cubic VRh₃ intermetallic (space group Pm3̄m, #221), (001) biaxial strain, ε = +0.8%
functional: r2SCAN+rVV10
volume: 13.5 Å³/atom
measured: unstrained VRh3 (Pm-3m): volume = 13.55 Å³/atom (diffraction)

WO3 (space group Pm-3m)
functional: LDA
volume: 13.6 Å³/atom
measured: WO3 (P21/c): volume = 13.22 Å³/atom (diffraction)

hexagonal SnTa₄C₂Se (space group P6̄m2, #187)
functional: SevenNet-0 (machine-learned potential)
volume: 15.3 Å³/atom

cubic Ga₄As₃N (space group Pm3̄m, #221)
functional: GFN1-xTB (tight binding)
volume: 17.4 Å³/atom

trigonal CoAg₂Cu₃Sn₆ intermetallic (space group P3m1, #156)
functional: AM05
volume: 19.2 Å³/atom

hexagonal Zr₆FeBi₂ intermetallic (space group P6̄2m, #189)
functional: PBEsol
volume: 21.4 Å³/atom

trigonal Sn₃TiS₇Te (space group P3m1, #156)
functional: rev-vdW-DF2
volume: 23.1 Å³/atom

cubic MoPd intermetallic (space group Pm3̄m, #221)
functional: PBEsol
volume: 15.2 Å³/atom

triclinic CdAg₂SiS₃Te (space group P1, #1)
functional: HSE06
volume: 24.7 Å³/atom

monoclinic Ti₂Se₃ (titanium selenide) (space group P2₁/m, #11)
functional: PBEsol
volume: 19.5 Å³/atom

hexagonal InNi₂ (space group P6₃/mmc, #194)
functional: r²SCAN
volume: 13.6 Å³/atom
measured: volume = 12.97 Å³/atom (diffraction)

tetragonal Ti₂Ag₃ intermetallic (space group I4/mmm, #139), under 15 GPa
functional: HSE06
volume: 15.6 Å³/atom

tetragonal Pb₂HfSnO₆ (lead hafnium tin oxide) (space group P4/mmm, #123)
functional: MACE-MPA-0 (machine-learned potential)
volume: 14.1 Å³/atom

tetragonal Ba₂Cu₄Sn₃Bi intermetallic (space group P4̄m2, #115)
functional: HSE06
volume: 24.4 Å³/atom

cubic C₄H₆AuF₆N₂P (space group Pa3̄, #205), uniaxial strain ε = +2% along [110]
functional: rVV10
volume: 11.6 Å³/atom
measured: unstrained C4H6AuF6N2P (Pa-3): volume = 11.80 Å³/atom (90 K, diffraction)

orthorhombic DyPdAl₂ intermetallic (space group Cmcm, #63)
functional: PBEsol
volume: 18.6 Å³/atom